| compound | symmetry | case | theory | remark | result | observed |
|---|---|---|---|---|---|---|
| Co | Fm3̄m, No. 225 | spins tetrahedral | GGA-PBEsol | doubtful | energy relative to the parallel start 152.1 meV per Co atom | - |
| Hf2S2SeTe | Cm | at 1 GPa | rev-vdW-DF2 | - | volume 24.3 Å³/atom | - |
| GaLi₃N₂ | Ia3̄, No. 206 | -1% biaxial strain in the (110) plane | r²SCAN | - | static permittivity 10.4 | - |
| SnAlV₆ | Pm3̄, No. 200 | - | HISS | - | spin polarisation near the Fermi level -42.68 %; largest spin moment on one atom 0.386 μB | - |
| AlGa₂Mn₆ | C2/m, No. 12 | - | r²SCAN | - | calculated band gap 0.00 eV | - |
| C₁₄H₁₀Cl₄FeO₂S₇ | P1̄, No. 2 | at 4 GPa | rev-vdW-DF2+U | - | largest spin moment on one atom 4.018 μB | - |
| Mg4ZrAg5 | P4/mmm | -0.5% biaxial strain in the (110) plane | r²SCAN | - | lattice constant a 3.171 Å; lattice constant c 18.08 Å; density 6.647 g/cm³; mean distance to the nearest neighbour 2.854 Å; shortest distance from Ag to its first shell of neighbours 2.835 Å; longest distance from Ag to its first shell of neighbours 3.519 Å | - |
| C₇H₆N₄Te₃ | P1̄, No. 2 | - | rVV10 | - | energy of formation 0.14 eV/atom | - |
| Pd₂MoTi₃ | P3̄m1, No. 164 | - | GGA-PBEsol | - | volume 15.2 Å³/atom | - |
| SnMg₂SiN₄ | I4̄2m, No. 121 | - | HSE06 | - | onset of strong absorption (10 per μm) 4.734 eV; reflectance at 589 nm 13.38 %; refractive index at 589 nm 2.153; extinction coefficient at 589 nm 0.000; refractive index at 193 nm 2.444; extinction coefficient at 193 nm 1.050 | - |
| V₃CaO₈ | C2/m, No. 12 | - | r²SCAN | - | net moment 0.08 μB/atom | - |
| Zn₃Hg₃CdTe₇ | R3m, No. 160 | -1.2% biaxial strain in the (0001) plane | SevenNet-l3i5 (machine-learned potential) | - | energy relative to the unstrained cell 2.182 meV/atom; mean in-plane stress, positive in tension -0.879 GPa | - |
| Ru₃Fe | I4/mmm, No. 139 | - | r²SCAN | not the ground state | density of states within about 0.2 eV of the Fermi level 1.140 states/eV per atom; mean Fermi velocity 3.754 10⁵ m/s; spin polarisation near the Fermi level 19.20 %; shear modulus (Hill average) 124.3 GPa; Young's modulus (Hill average) 322.7 GPa; elastic constant C11 369.4 GPa | - |
| C₆H₂F₄ | P2₁/c, No. 14 | - | r²SCAN+D3(BJ) | without LO-TO splitting | top optical phonon 3233 cm-1 | - |
| Be₃MgSe₄ | P4̄3m, No. 215 | +1.5% biaxial strain in the (001) plane | HSE06 | - | calculated band gap 3.49 eV | - |
| La2Co2CSi2 | C2/m | - | LDA | doubtful: it includes the strain energy of another functional's geometry | energy of formation -0.64 eV/atom | - |
| Li₂SiTe₃ | P31m, No. 157 | - | MGGAC | - | hole mass (harmonic mean over directions) 0.931 m_e | - |
| ilmenite-type MnGeO₃ | - | -0.5% biaxial strain in the (0001) plane | GGA-PBEsol | - | volume 10.4 Å³/atom | unstrained MnGeO3 (Pbca): volume = 12.20 Å³/atom (diffraction) |
| wurtz-stannite GaCd₂AgS₄ | - | - | PET-MAD-S 1.6 (machine-learned potential) | - | volume 23.4 Å³/atom | volume = 23.30 Å³/atom (293 K, diffraction) |
| Heusler Co₂FeGe | - | +1% biaxial strain in the (001) plane | GGA-PBEsol | - | mean Fermi velocity 2.049 10⁵ m/s; spin polarisation near the Fermi level -68.25 %; largest spin moment on one atom 2.757 μB; energy relative to the unstrained cell 1.274 meV/atom; mean in-plane stress, positive in tension 1.816 GPa | - |
| Bi₂Pb₅O₂ | P4/mmm, No. 123 | - | MS-B86bl | - | energy of formation -0.29 eV/atom | - |
| C₁₂H₁₂N₂Te₂ | P1̄, No. 2 | +3% uniaxial strain along [001] | PET-OMAD-S+D3(BJ) (machine-learned potential) | - | volume 10.6 Å³/atom | unstrained C12H12N2Te2 (P-1): volume = 11.63 Å³/atom (93 K, diffraction) |
| InSb₃S₂Te₄ | Pm, No. 6 | -1% biaxial strain in the (001) plane | vdW-DF-C09 | - | calculated smallest direct gap 0.582 eV | - |
| GaInTi₄C₂ | R3̄m, No. 166 | - | PET-MAD-S 1.6 (machine-learned potential) | - | shear modulus (Hill average) 95.86 GPa; Young's modulus (Hill average) 232.1 GPa; elastic constant C11 277.3 GPa; elastic constant C12 73.66 GPa; elastic constant C13 60.59 GPa; elastic constant C33 259.1 GPa | - |